DFT results

r2SCAN predicts that Zr2MnIn [P4/mmm] has a bulk modulus of 125 GPa.

MACE-MPA-0 (machine-learned potential) gives MnFe3CoNi3 [Imm2] a bulk modulus of 152 GPa.

PET-OMat-S (machine-learned potential) predicts that Mn2Ni3Zn [P-3m1] has a bulk modulus of 165 GPa.

PBEsol predicts that In4C2SSe [I-4] has a bulk modulus of 84 GPa.

As measured, ZrGeO4 (I41/a) has a bulk modulus of 238 GPa (high-pressure angle-dispersive powder X-ray diffraction). PET-OMat-S+D3(BJ) (machine-learned potential) predicts that ZrGeO4 [I4_1/amd] has a bulk modulus of 198 GPa.

EAM (force field) predicts that Ti5Mo4Al [P4/mmm] has a bulk modulus of 146 GPa.

rVV10 gives C12H18Cd2Cl4N6Se2 [P-1] a bulk modulus of 16 GPa.

PBEsol gives SrPd2O6 [P-31m] a bulk modulus of 96 GPa.

PET-MAD-S 1.6 (machine-learned potential) gives LaRu2Si [Cmcm] a bulk modulus of 129 GPa.

PET-MAD-S 1.6 (machine-learned potential) predicts that ordered YSc0.5In0.5N2 [I-4m2] has a bulk modulus of 174 GPa.

r2SCAN predicts that Cr3IrN [Pm-3m] (remark: doubtful) has a bulk modulus of 177 GPa.

LDA gives Zr2Co3NiSi4 [P-4m2] a bulk modulus of 207 GPa.

SevenNet-0 (machine-learned potential) predicts that Ga6S2OSe6 [Imm2] has a bulk modulus of 25 GPa.

PBEsol gives La2AgGa [Fm-3m] (on the lattice of La2AgSi) a bulk modulus of 64 GPa.

PBEsol gives Rb2CdPb [Cmcm] a bulk modulus of 12 GPa.

SG4 predicts that ScInS2 [P-3m1] has a bulk modulus of 53 GPa.

PET-MAD-S 1.6 (machine-learned potential) gives La8Cu2Ag [C2/m] a bulk modulus of 30 GPa.

PET-OMat-S (machine-learned potential) gives Ta2Pd4Cu3 [C2/m] a bulk modulus of 184 GPa.

PET-MAD-S 1.6 (machine-learned potential) predicts that Na2TiN2 [P-3m1] (using the Cu2TiN2 cell parameters) (remark: doubtful: the result may have an error that comes from the set-up or the analysis) has a bulk modulus of 95 GPa.

PET-OMat-S (machine-learned potential) predicts that InGaSb2 [P3m1] has a bulk modulus of 39 GPa.

EAM (force field) predicts that W3Mo3Ni2 [P4mm] has a bulk modulus of 123 GPa.

N12 predicts that ordered Cd0.5Zn0.5Se [P4/mmm] has a bulk modulus of 67 GPa.

PBEsol gives In2AlPAs2 [Imm2] a bulk modulus of 65 GPa.

PBEsol gives ordered Cd0.6Zn0.4S [I-4m2] a bulk modulus of 68 GPa.